We ran DFT-PBEsol on GaInO₃ (R-3) (pressure: 4 GPa) and found that its lattice constant a is 5.213 Å, its c is 13.99 Å, its mass per unit volume is 7.038 g/cm3, its mean NN distance is 1.975 Å, its minimum first-shell coordination distance d_min of Ga is 1.944 Å and its d_max from Ga to its first coordination shell is 2.059 Å.

We ran WC on HfZr2GeO8 (Amm2) (remark: doubtful: it includes the strain energy of another functional's geometry) and found that its E_f is -3.03 eV per atom.

We ran DFT-PBEsol on Cu₂Sr₂SiGe (Pmm2) and found that its d_max from Sr to its first coordination shell is 3.352 Å.

We ran DFT-PBE on Zn₂HgMgO₄ (P3m1) and found that its compression modulus is 108 GPa.

We ran DFT-PBE on Al₂Nb₃Hf₃C₄ (P-3m1) and found that its lattice constant a is 3.214 Å, its c is 19.37 Å, its mass per unit volume is 8.778 g/cm3, its mean NN distance is 2.336 Å, its minimum first-shell coordination distance d_min of Nb is 2.187 Å and its d_max from Nb to its first coordination shell is 2.273 Å.

We ran GLLB-SC on InGaAl2O6 (Cm) (remark: doubtful) and found that its harmonic average of the effective mass of holes over crystal directions is 1.481 mₑ.

We ran rev-vdW-DF2 on LiInO2 (P4/mmm) and found that its mass per unit volume is 6.124 g/cm3, its mean NN distance is 2.015 Å, its lattice constant a is 3.781 Å, its c is 2.917 Å and its average distance from the In site to its 4 nearest neighbors is 2.388 Å.

We ran PET-OMat-S (machine-learned potential) on cubic perovskite PbRbBr₃ and found that its isotropic shear modulus μ (Hill approximation) is 7.50 GPa, its polycrystalline Young's modulus (Hill) is 19.78 GPa, its C11 is 43.15 GPa, its C12 is 5.78 GPa, its C44 is 3.62 GPa and its Poisson's ratio (Voigt–Reuss–Hill average) is 0.319.

We ran DFT-PBEsol on a 2D sheet of ScSbSe₂Te (remark: doubtful) and found that its electron affinity is 4.07 eV.

We ran WC on Sn2BiTaO6 (Amm2) (remark: doubtful: it includes the strain energy of another functional's geometry) and found that its E_f is -1.70 eV per atom.

When WMoO6 (P4cc) (+1% biaxial strain in the (001) plane) is calculated with DFT-PBE (remark: doubtful: the result may have an error that comes from the set-up or the analysis), the effective mass of electrons is 0.23 mₑ.

We ran PBE+D3(BJ) on 1T-SnS₂ (+1% equibiaxial strain in (0001)) and found that its lattice constant a is 3.707 Å, its c is 5.721 Å, its mass per unit volume is 4.460 g/cm3, its mean NN distance is 2.594 Å, its minimum first-shell coordination distance d_min of Sn is 2.594 Å and its d_max from Sn to its first coordination shell is 2.594 Å. Measurements on unstrained SnS2 (hexagonal, P-3m1) find a = 3.648, c = 5.899 Å and a density of 4.5 g/cm³.

When SnIr₂Li (Fm-3m) is calculated with DFT (LDA), the calculated band gap is 0.00 eV.

We ran DFT-r2SCAN on AuSn8Sb (C222) (+2.25% biaxial strain in the (001) plane) and found that its lattice constant a is 6.658 Å, its b lattice parameter is 12.87 Å, its c is 6.583 Å, its mass per unit volume is 7.469 g/cm3, its mean NN distance is 2.952 Å and its minimum first-shell coordination distance d_min of Au is 2.895 Å.

We ran DFT-PBEsol on TiZr₂HfO₈ (I-42m) and found that its volume is 10.8 Å³/atom.

When AsF₅ (I4/m) (+1% equibiaxial strain in (001)) is calculated with rev-vdW-DF2 (remark: doubtful), the volume is 13.7 Å³/atom. As measured, unstrained AsF5 (P63/mmc) has a volume of 15.42 Å³/atom (diffraction).